Calculated properties

compound & space group & case & functional & volume [Å³/atom] & observed \\
\hline
Ge2Sb2Se2Te3 & Cm & -1.5% biaxial strain in the (100) plane & SevenNet-l3i5 (machine-learned potential) & 29.2 & - \\
chalcopyrite AgGaSe2 & I-42d & - & LDA & 23.6 & volume = 24.42 Å³/atom (diffraction) \\
2H-CuAlO$_{2}$ & - & - & rigid-ion Morse (force field) & 9.8 & volume = 9.99 Å³/atom (diffraction) \\
Co$_{3}$NiGeSi$_{3}$ & R3 & 7.5 GPa & MACE-MPA-0 (machine-learned potential) & 10.9 & - \\